DFT results

Pb₅SeTe₄ in R3̄m, no. 166, uniaxial strain ε = -4.5% along [112̄0]
functional: DFT (PBEsol)
c-axis lattice parameter: 56.27 angstrom
density: 8.480 g cm⁻³
average nearest-neighbour interatomic distance: 3.147 angstrom
shortest center-to-vertex distance in the Pb coordination polyhedron: 3.047 angstrom
maximum distance from Pb to its first-shell neighbors: 3.214 angstrom
average Poisson strain: 1.492 %

AuSiAs in F4̄3m, no. 216
functional: DFT-LDA
lowest optical-branch frequency at the BZ center (negative for an imaginary mode): 145.7 cm⁻¹

Ga3AlO6 in Cm, +3% biaxial strain in the (001) plane, other dimensions held
functional: GFN1-xTB (tight binding)
strain energy: 16.98 meV/atom
average in-plane stress (tensile positive): 7.703 GPa

Al₂PAs in Cm, no. 8
functional: r2SCAN meta-GGA
remark: doubtful
CBM effective mass: 0.32 m_0

Ag2PdO2 in Immm, at 2 GPa
functional: r2SCAN meta-GGA
calculated bandgap energy: 0.28 eV

SnSi₁₁ in C222, no. 21, ε_biax = -0.75% in the (001) plane
functional: r2SCAN meta-GGA
mean atomic volume: 16.1 Å3/atom

Hf₃TiO₈ in I4̄2m, no. 121, uniaxial strain ε = +2.4% along [110]
functional: DFT (PBE)
remark: doubtful
CBM effective mass: 2.73 m_0

bcc elemental iron, uniaxial strain ε = +1.5% along [110]
functional: DFT-LDA
DOS(E_F): 1.014 states/eV per atom
average band velocity magnitude at E_F: 4.220 10⁵ m/s
spin polarisation near the Fermi level: 33.73 %
maximum spin magnetic moment on a single atom: 1.932 μ_B
uniaxial stress σ (positive in tension): 4.576 GPa
experiment: unstrained Fe (Im-3m): ordered moment 2.2 μB (for Fe, neutron scattering)

HfSnSiGeTe₈, free-standing 2D crystal
functional: DFT (PBE)
enthalpy of formation: -0.24 eV atom⁻¹

CdHgZnTe3 in P3m1
functional: r2SCAN meta-GGA
mean atomic volume: 32.9 Å3/atom

cubic barium metastannate in Pm3̄m, no. 221
functional: MACE-MPA-0 (machine-learned potential)
bulk modulus B_0: 133 GPa
experiment: bulk modulus 145.87 GPa (cubic, ceramic, 298 K, about 95% dense, derived from measured E and G)

NiHgAl4 in R-3m, -3% biaxial strain in the (0001) plane, other dimensions held
functional: MACE-MPA-0 (machine-learned potential)
strain energy: 21.13 meV/atom
average in-plane stress (tensile positive): -6.875 GPa

ScLuGa₂O₆ in P3̄m1, no. 164
functional: MACE-MPA-0 (machine-learned potential)
mean atomic volume: 11.7 Å3/atom

RuCo3Si8 in C2/m, at 6 GPa
functional: DFT (PBEsol)
maximum distance from Co to its first-shell neighbors: 2.310 angstrom
relative volume variation: -2.889 %

MgZnW2O8 in P2, -1% uniaxial strain along [001]
functional: DFT (PBEsol)
mean atomic volume: 10.9 Å3/atom

Cs₂LiScCl₆ in R3̄m, no. 166, ε_biax = +1.2% in the (101̄0) plane
functional: WC
calculated bandgap energy: 3.78 eV

α-mercury diiodide, ε_biax = -2.4% in the (001) plane
functional: PET-OMAD-S+D3(BJ) (machine-learned potential)
mean atomic volume: 36.0 Å3/atom
experiment: unstrained HgI2 (P42/nmc): volume 39.46 Å³/atom (diffraction)

Zn₇S₄Se₃ in R3m, no. 160
functional: PW91
remark: doubtful: it includes the strain energy of another functional's geometry
enthalpy of formation: -0.78 eV atom⁻¹

HfW2Mo3N6 in P-3m1
functional: DFT (PBE)
DOS near E_F (about ±0.4 eV): 0.395 states/eV per atom

SrAg2BiP in I4mm, on the lattice of SrPd2BiP
functional: r2SCAN meta-GGA
DOS near E_F (about ±0.2 eV): 0.290 states/eV per atom

boron orthophosphate in I4̄, no. 82, pressurized to 15 GPa
functional: DFT (PBE)
enthalpy relative to the P3121 phase: 18.10 meV/atom

molybdenum(IV) selenide, free-standing 2D crystal, +1% in-plane biaxial strain
functional: DFT-LDA
remark: without LO-TO splitting
top zone-centre optical mode: 359 cm⁻¹

GeTe2 in P42/nmc
functional: r2SCAN+rVV10
DOS near E_F (about ±0.2 eV): 0.296 states/eV per atom

HgZn₄Se₄Te in Imm2, no. 44, ε_biax = +2.4% in the (001) plane
functional: HSE06 hybrid DFT
calculated direct gap E_g,dir: 1.329 eV